Compound  Space group  System  Method  Remark  Result  expt.
Al$_{2}$Ga$_{4}$N$_{4}$SbP  Cm, No. 8  -  N12  doubtful: the cell and its end members may not have kept one structure  mixing energy relative to Ga$_{2}$AlN$_{2}$P and Ga$_{2}$AlN$_{2}$Sb in the Imm2 structure 58.69 meV per atom  -
Be3ZnS2Se2  R3m  -1.5% biaxial strain in the (0001) plane  DFT-PBEsol  without LO-TO splitting  highest phonon wavenumber at q = 0 (without LO–TO splitting) 619 1/cm  -
TaGe2  Fddd  -  CHGNet 0.3.0 (machine-learned potential)  -  V/N 16.5 Å³ per atom  TaGe2 (P6222): volume = 15.79 Å³/atom (diffraction)
BeSr$_{3}$N$_{2}$O  P4/mmm, No. 123  -  DFT-PBEsol  -  elastic Debye temperature θ$_{D}$ 371.3 K  -
InMgSrK  F$\bar{4}$3m, No. 216  -  DFT-PBEsol  -  calculated bandgap energy 0.00 eV  -
Al$_{4}$AuPdY$_{2}$  Amm2, No. 38  -  PET-OMat-S (machine-learned potential)  -  lowest zone-centre optic mode frequency (negative when imaginary) 87.25 1/cm  -
Zr$_{3}$S$_{2}$Se$_{4}$  R3, No. 146  1 GPa  rVV10  -  V/N 24.4 Å³ per atom  -
AlGa$_{3}$Sb$_{4}$  Pmm2, No. 25  -  DFT-r2SCAN  -  lowest zone-centre optic mode frequency (negative when imaginary) 56.19 1/cm; lattice thermal conductivity (κ$_{xx}$ + κ$_{yy}$ + κ$_{zz}$)/3 at 300 K 37.70 W/m·K; average lattice thermal conductivity of the isotopically pure crystal at 300 K 38.48 W/m·K  -
AlSb$_{3}$Nb$_{4}$O$_{16}$  P1, No. 1  -  DFT-HSE06  doubtful: the cell isn't fully relaxed  CBM effective mass 1.21 m_0  -
HfGeO4  Cmmm  at 20 GPa  SevenNet-0 (machine-learned potential)  -  V/N 10.3 Å³ per atom  HfGeO4 (I41/a) at ambient pressure: volume = 10.34 Å³/atom (diffraction)
PbZrCaO$_{5}$  P$\bar{1}$, No. 2  uniaxially strained by +2.4% along [100]  DFT-PBEsol  -  calculated E$_{g}$^dir 1.591 eV  -
CuPtCaGe$_{2}$  I$\bar{4}$m2, No. 119  -  MS-PBEl  -  calculated bandgap energy 0.00 eV  -
Pb$_{2}$SnO$_{4}$  P1, No. 1  +1.5% equibiaxial strain in (001)  DFT (LDA)  -  strain energy per atom 2.635 meV per atom; average in-plane stress (σ$_{xx}$ + σ$_{yy}$)/2 (tensile > 0) 1.694 GPa  -
Au$_{3}$Na$_{3}$H$_{4}$F$_{2}$  Cm, No. 8  -  PET-MAD-S 1.6 (machine-learned potential)  -  E$_{f}$ -0.83 eV per atom  -
ZnPb$_{5}$S$_{5}$Te  Cm, No. 8  -  PET-OMat-S (machine-learned potential)  -  shear modulus (VRH average) 12.63 GPa; Young's modulus (Voigt–Reuss–Hill average) 32.88 GPa; Poisson's ratio (Voigt–Reuss–Hill average) 0.302; polycrystalline longitudinal sound velocity 2.576 km s⁻¹; transverse elastic wave velocity in the polycrystal 1.373 km s⁻¹; elastic Debye temperature θ$_{D}$ 149.2 K  -
Zn$_{2}$Be$_{2}$TeSe$_{3}$  Pm, No. 6  +2% biaxial (100) strain at constant perpendicular cell length  optB88-vdW  -  strain energy per atom 7.717 meV per atom; average in-plane stress (σ$_{xx}$ + σ$_{yy}$)/2 (tensile > 0) 2.733 GPa  -
AuBS$_{2}$  I$\bar{4}$2d, No. 122  -  DFT (LDA)  -  V/N 15.3 Å³ per atom  -
CuRu$_{2}$Ta  Fm$\bar{3}$m, No. 225  -  DFT-PBEsol  without LO-TO splitting  highest phonon wavenumber at q = 0 (without LO–TO splitting) 201 1/cm  -
GaInLi$_{2}$Te$_{4}$  I$\bar{4}$, No. 82  -  DFT-PBEsol  -  mean high-frequency relative permittivity 7.460; long-wavelength refractive index n$_{∞}$ averaged over polarisation directions 2.731  -
Mn2RhIn  F-43m  -  DFT-HSE06  not the ground state  V/N 16.3 Å³ per atom  -
Fe$_{2}$SrS$_{4}$  I4/m, No. 87  keeping the BaFe$_{2}$S$_{4}$ lattice  TASK  -  highest spin magnetic moment among all atomic sites 3.594 μB  -
ScBiO$_{3}$  R3c, No. 161  keeping the BiGaO$_{3}$ lattice  DD-RSH-CAM  -  calculated E$_{g}$^dir 4.825 eV  -
tetragonal RuSrO$_{3}$  I4/mcm, No. 140  -1% equibiaxial strain in (110)  WC  -  net magnetic moment μ 0.29 μ_B/atom  unstrained RuSrO3 (Pnma): saturation moment per atom = 0.32 μB
MoZrSe$_{3}$Te  P3m1, No. 156  4 GPa  optB88-vdW  -  V/N 22.8 Å³ per atom  -
RhKF$_{6}$  R$\bar{3}$, No. 148  -  BLYP  -  net magnetic moment μ 0.25 μ_B/atom  -
W3NbRh2  Fmm2  -  PET-MAD-S 1.6 (machine-learned potential)  -  K$_{0}$ 258 GPa  -
AlGaAs$_{2}$  P3m1, No. 156  -  DFT (LDA)  -  V/N 22.2 Å³ per atom  -
CdHg2Zn2Se5  R3m  -  TASK  -  calculated E$_{g}$^dir 0.900 eV  -
TlScLi$_{2}$S$_{2}$Se$_{2}$  P1, No. 1  uniaxially strained by -0.75% along [010]  DFT-PBEsol  -  strain energy per atom 0.069 meV per atom; uniaxial stress σ (positive in tension) -0.119 GPa  -
Al$_{5}$ScN$_{6}$  P$\bar{4}$m2, No. 115  -1.6% equibiaxial strain in (110)  DFT-r2SCAN  -  relative change in the (110) interplanar spacing 1.743 %  -
NiTeSe  Pmn2$_{1}$, No. 31  -  MACE-MPA-0 (machine-learned potential)  -  E$_{f}$ -0.24 eV per atom  -
Na3VS3Se  R3m  -  DFT-PBEsol  -  second-order elastic constant C$_{33}$ 10.55 GPa; second-order elastic constant C$_{44}$ 6.49 GPa; Poisson's ratio (Voigt–Reuss–Hill average) 0.330; polycrystalline longitudinal sound velocity 3.016 km s⁻¹; transverse elastic wave velocity in the polycrystal 1.520 km s⁻¹; elastic Debye temperature θ$_{D}$ 148.3 K  -